First-principles data

Calculations on Ba2RuNbO6 [P4/mmm, tetragonal] with MACE-MPA-0 (machine-learned potential) yield a cell volume per atom of 14.0 Å^3/atom. With LDA, we obtain for ferroelectric LiTaO3 [R3c] a cell volume per atom of 10.2 Å^3/atom. Experimentally, it has a volume of 10.57 Å³/atom (293 K, diffraction).